Computed values

SrCuZnGe₂ (space group I4̄m2, no. 119), +0.75% equibiaxial strain in (001) by PET-MAD-S 1.6 (machine-learned potential) → volume 19.3 Å³/atom
Fe₂CoNi (space group P4/mmm, no. 123), pressurized to 7.5 GPa by MEAM (force field) (remark: doubtful: it relaxed to a cell whose proportions differ from the given one's by over 8%) → volume 11.2 Å³/atom
FeB-type YNi (space group Pnma, no. 62) by GGA-PBE → volume 20.3 Å³/atom [lab value: volume = 20.34 Å³/atom (diffraction)]
HfSSe (space group R3m) by PBE+D3(BJ) → volume 22.6 Å³/atom
Hf₂ZrSe₆ (space group P3̄1m, no. 162) by LDA → volume 23.2 Å³/atom
Pb₃Cd₂Se₅ (space group C2/m, no. 12) by r²SCAN → volume 26.9 Å³/atom
GeSi2O6 (space group C2) by GGA-PBE → volume 13.6 Å³/atom
Mg₄GeSiO₈ (space group P3m1, no. 156) by GGA-PBEsol → volume 10.7 Å³/atom